LDA run on rocksalt OSr finished: cell volume per atom = 16.2 Å^3/atom; vs experiment: volume = 14.99 Å³/atom (diffraction)
PBEsol run on hexagonal CaO2Sr (space group P-6m2, hexagonal), cell parameters taken from BaCaO2 finished: average nearest-neighbor distance = 2.551 Å, average distance from the Sr site to its 6 nearest neighbors = 2.607 Å
rev-vdW-DF2 run on monoclinic MoS2Te6W3 (space group Pm, monoclinic), -1.2% strain applied along the [100] axis finished: mean density of states in a window of roughly ±0.4 eV centred on E_F = 0.294 states/eV per atom, E_strain = 1.289 meV atom⁻¹, uniaxial stress (tension positive) = -1.633 GPa
LDA run on AuBiPI (space group R3m) finished: cell volume per atom = 26.5 Å^3/atom
MEAM (force field) run on orthorhombic Fe2MnNi5 (space group C222, orthorhombic) finished: cell volume per atom = 11.4 Å^3/atom
LDA run on monoclinic NiP2, ε_biax = +0.8% in the (100) plane finished: cell volume per atom = 14.0 Å^3/atom; vs experiment: unstrained NiP2 (C2/c): volume = 14.59 Å³/atom (diffraction)
PBE run on cubic Cs2F6Ni (space group Fm-3m, cubic) (remark: doubtful) finished: m_h* (harmonic average over directions) = 5.717 m₀
SevenNet-0 (machine-learned potential) run on hexagonal Co2FeMoP2 (space group P-62m, hexagonal) finished: E_form = -0.63 eV per atom
HSE06@PBE run on cubic K2O4ZnZr (space group F-43m, cubic) finished: theoretical lowest direct band-gap energy E_dir = 3.540 eV
r²SCAN+rVV10 run on cubic InLi2Pd (space group F-43m, cubic) (remark: doubtful; without LO-TO splitting) finished: ω_max(Γ) = 378 cm⁻¹
r²SCAN run on tetragonal AlTl3 (space group P4/mmm, tetragonal) (remark: doubtful) finished: ⟨v_F⟩ = 8.778 10⁵ m/s
HSE06@PBE run on rhombohedral AgAlO2 (space group R3m, rhombohedral), at a pressure of 4.5 GPa finished: theoretical lowest direct band-gap energy E_dir = 3.171 eV